{"formula": "Cd4ZnTe5", "sg": "Cm", "case": "(010) surface, 9.0 Å film", "xc": "hybrid DFT (HSE06)", "calculated VBM–CBM gap [eV]": 2.26, "measured": "bulk Cd4ZnTe5 (alloy, F-43m): band gap 1.57 eV (300 K, optical transmission cut-on)"}
{"formula": "Y2PtSi", "sg": "Amm2", "xc": "TASK", "calculated VBM–CBM gap [eV]": 0.00}
{"formula": "ordered Zr0.5Ti0.5As", "sg": "P63mc", "case": "(11-20) surface, 9.2 Å thick film", "xc": "DFT (r2SCAN)", "calculated VBM–CBM gap [eV]": 0.00}
{"formula": "KICl2", "sg": "C2/c", "case": "(001) surface, 8.7 Å thick film", "xc": "sX-LDA", "calculated VBM–CBM gap [eV]": 3.26}
{"formula": "NaLuSe2 (sodium lutetium selenide)", "sg": "R-3m", "case": "(11-20) surface, 10.0 Å thick film", "xc": "r²SCAN+SOC", "calculated VBM–CBM gap [eV]": 2.05}
{"formula": "ordered Sn0.4Ge0.6Se0.2Te0.8", "sg": "Imm2", "case": "(100) surface, 8.4 Å thick film", "xc": "hybrid DFT (HSE06)", "calculated VBM–CBM gap [eV]": 0.67}
{"formula": "intermetallic Ru2In3Pb", "sg": "Fmmm", "xc": "r²SCAN+SOC", "calculated VBM–CBM gap [eV]": 0.00}
{"formula": "Ir7Rh3", "sg": "C2/m", "case": "(110) surface, 11.0 Å film", "xc": "optB86b-vdW", "calculated VBM–CBM gap [eV]": 0.00}
{"formula": "Zr5MoRh4", "sg": "P4/mmm", "case": "(101) surface, 12.9 Å film", "xc": "hybrid DFT (HSE06)", "calculated VBM–CBM gap [eV]": 0.00}
{"formula": "intermetallic HfPdBi", "sg": "P-62m", "xc": "DFT (PBEsol)", "calculated VBM–CBM gap [eV]": 0.00}
{"formula": "Li4UO5 (lithium uranium oxide)", "sg": "I4/m", "case": "(110) surface, 18.9 Å thick film", "xc": "sX-LDA", "calculated VBM–CBM gap [eV]": 3.72}
{"formula": "intermetallic Zr3Ag5", "case": "(110) film, ≈7-Å-thick layer", "xc": "hybrid DFT (HSE06)", "calculated VBM–CBM gap [eV]": 0.00}
{"formula": "intermetallic YScAu2Ga2", "sg": "P-3m1", "case": "(11-20) surface, 8.8 Å thick film", "xc": "DFT-LDA", "calculated VBM–CBM gap [eV]": 0.00}
{"formula": "scheelite-type BaMoO4", "sg": "I41/a", "case": "(001) surface, 9.5 Å film", "xc": "HISS", "calculated VBM–CBM gap [eV]": 6.36, "measured": "BaMoO4 (I41/a): optical gap 4.43 eV (at an unstated temperature, by optical absorption, on a single crystal)"}
{"formula": "Ca2AsI", "sg": "R-3m", "case": "(11-20) surface, 8.7 Å thick film", "xc": "hybrid DFT (HSE06)", "calculated VBM–CBM gap [eV]": 1.92}
{"formula": "intermetallic LaRhPdGa2", "sg": "P4/nmm", "case": "(100) surface, 8.7 Å thick film", "xc": "DFT (PBEsol)", "calculated VBM–CBM gap [eV]": 0.00}
{"formula": "B2 RhZn", "case": "(110) surface, 18.9 Å thick film", "xc": "hybrid DFT (HSE06)", "calculated VBM–CBM gap [eV]": 0.00}
{"formula": "Sc5CuSe2S6", "sg": "R3m", "xc": "B1WC", "calculated VBM–CBM gap [eV]": 2.09}
{"formula": "YScGe2 (yttrium scandium germanide)", "sg": "Pmc21", "xc": "r²SCAN+D3(BJ)-ATM", "calculated VBM–CBM gap [eV]": 0.00}
{"formula": "intermetallic MnAl5", "sg": "P6322", "xc": "hybrid DFT (HSE06)", "calculated VBM–CBM gap [eV]": 0.00}
{"formula": "intermetallic Pd3Ag", "sg": "Pm-3m", "xc": "hybrid DFT (HSE06)", "calculated VBM–CBM gap [eV]": 0.00}
{"formula": "Rb2Tl4TaNbSe8", "sg": "P-42m", "xc": "RS-DDH", "calculated VBM–CBM gap [eV]": 2.99}
{"formula": "La2Ni3Si2 (lanthanum nickel silicide)", "case": "(001) film, thickness t ≈ 12 Å (ordered-cell indices), Cu substitution at the outermost Ni sites", "xc": "DFT (PBEsol)", "calculated VBM–CBM gap [eV]": 0.00}
{"formula": "ordered Cu2Zn0.5Cd0.5AlTe4", "sg": "Amm2", "xc": "hybrid DFT (HSE06)", "calculated VBM–CBM gap [eV]": 0.00}